DFT results

[DFT-HSE06] PtMn3 (Pm-3m, no. 221), +3% (110) biaxial strain, out-of-plane dimension fixed: N(E) within ~0.2 eV of EF = 0.351 states/eV per atom, degree of spin polarisation around EF = -32.10 %, highest spin magnetic moment among all atomic sites = 3.903 μ_B; vs experimental value: PtMn3 (Pm-3m): ordered moment 3 μB (for Mn, give or take 0.3, at 77 K, by neutron diffraction, on a powder)
[DFT (LDA)] WNb5C3 (P3m1, no. 156) (remark: doubtful): N(E) within ~0.2 eV of EF = 0.418 states/eV per atom
[WC] Co3Cr (Pm-3m, no. 221): N(E) within ~0.2 eV of EF = 1.465 states/eV per atom, average band velocity magnitude at EF = 2.105 10⁵ m/s
[DFT-PBEsol] LiRhCa2N (P4/mmm, no. 123), at the lattice parameters of Ca2RhAgN: N(E) within ~0.2 eV of EF = 0.509 states/eV per atom, direction-averaged ωp = 4.128 eV, in-plane Drude plasma frequency = 2.678 eV, ħω_p,c = 6.064 eV, (ρλ)_avg over directions = 14.59 10⁻¹⁶ Ω m², in-plane ρλ product = 31.32 10⁻¹⁶ Ω m²
[DFT-PBEsol] InP (Fm-3m, no. 225), at the lattice parameters of ScP: N(E) within ~0.2 eV of EF = 0.449 states/eV per atom, average band velocity magnitude at EF = 8.198 10⁵ m/s
[SOGGA] Ti2Al (P-62m): N(E) within ~0.2 eV of EF = 0.695 states/eV per atom
[DFT-PBEsol] Y2Au2Ga (Cmmm): N(E) within ~0.2 eV of EF = 0.609 states/eV per atom, Hill-averaged shear modulus GH = 30.92 GPa, Young's modulus E in the Hill approximation = 82.60 GPa, Poisson's ratio (Voigt–Reuss–Hill average) = 0.336, polycrystalline longitudinal sound velocity = 3.558 km s⁻¹, polycrystalline transverse sound velocity = 1.769 km s⁻¹
[SOGGA11] hexagonal Pd2Ge, under biaxial strain of +3% in the (0001) plane: N(E) within ~0.2 eV of EF = 0.261 states/eV per atom, total energy per atom referenced to zero strain = 9.696 meV per atom, mean in-plane normal stress in the tension-positive convention = 2.481 GPa
[LDA (VWN)] ZrNbSe4 (I-4m2), -1.5% uniaxial strain along [001]: N(E) within ~0.2 eV of EF = 0.382 states/eV per atom
[DFT (LDA)] ZnAu2Pd2 (I4/mmm, no. 139): N(E) within ~0.2 eV of EF = 0.252 states/eV per atom
[DFT-HSE06] Hf2SiO (P63/mmc, no. 194), +1.5% (0001) biaxial strain, out-of-plane dimension fixed: N(E) within ~0.2 eV of EF = 0.269 states/eV per atom, total energy per atom referenced to zero strain = 7.731 meV per atom, mean in-plane normal stress in the tension-positive convention = 5.459 GPa
[optB88-vdW] rock-salt GaTe (Fm-3m, no. 225): N(E) within ~0.2 eV of EF = 0.441 states/eV per atom, average band velocity magnitude at EF = 10.44 10⁵ m/s
[DFT-PBEsol] Nb3Al5 (Cmmm): N(E) within ~0.2 eV of EF = 0.480 states/eV per atom, Hill-averaged shear modulus GH = 76.60 GPa, Young's modulus E in the Hill approximation = 194.7 GPa, Poisson's ratio (Voigt–Reuss–Hill average) = 0.271, polycrystalline longitudinal sound velocity = 6.764 km s⁻¹, polycrystalline transverse sound velocity = 3.790 km s⁻¹
[DFT-r2SCAN] Pt2NiCuAl2 (R3m), +2.25% shear strain between [1-100] and [11-20]: N(E) within ~0.2 eV of EF = 0.467 states/eV per atom, total energy per atom referenced to zero strain = 0.168 meV per atom, shear component of the stress tensor = 0.128 GPa
[vdW-DF] Ta6Te3S (Amm2, no. 38), uniaxially strained by -1% along [010]: N(E) within ~0.2 eV of EF = 0.587 states/eV per atom
[DFT-r2SCAN] Zn3Ag2Mg (P6/mmm, no. 191), at the lattice parameters of MgPd2Zn3: N(E) within ~0.2 eV of EF = 0.259 states/eV per atom, direction-averaged ωp = 6.930 eV, in-plane Drude plasma frequency = 6.369 eV, ħω_p,c = 7.933 eV, (ρλ)_avg over directions = 11.50 10⁻¹⁶ Ω m², in-plane ρλ product = 12.88 10⁻¹⁶ Ω m²
[HSE12] PdAuIn2 (P-3m1), +3% biaxial strain in the (0001) plane: N(E) within ~0.2 eV of EF = 0.334 states/eV per atom, average band velocity magnitude at EF = 11.34 10⁵ m/s, total energy per atom referenced to zero strain = 17.29 meV per atom, mean in-plane normal stress in the tension-positive convention = 4.221 GPa
[PBEsol+D3] Cu4Hg (I4/m, no. 87), uniaxially strained by +2% along [110]: N(E) within ~0.2 eV of EF = 0.287 states/eV per atom
[r²SCAN+SOC] CdTa8 (I4/mmm, no. 139): N(E) within ~0.2 eV of EF = 0.849 states/eV per atom
[DFT-PBEsol] PtIr3 (Cmmm): N(E) within ~0.2 eV of EF = 1.182 states/eV per atom, average band velocity magnitude at EF = 4.648 10⁵ m/s, direction-averaged ωp = 8.728 eV, (ρλ)_avg over directions = 4.201 10⁻¹⁶ Ω m²
[MS-PBEl] SnAuCu (I4/mmm, no. 139): N(E) within ~0.2 eV of EF = 0.286 states/eV per atom
[rSCAN] Sn3AgAu4 (Pmm2, no. 25), uniaxially strained by +2% along [001]: N(E) within ~0.2 eV of EF = 0.368 states/eV per atom
[OFR2] Pd3Ir3Ge2Si (Amm2, no. 38): N(E) within ~0.2 eV of EF = 0.457 states/eV per atom
[vdW-DF-C09] Ti3S3Se2Te (R3, no. 146), pressure: 0.5 GPa: N(E) within ~0.2 eV of EF = 0.341 states/eV per atom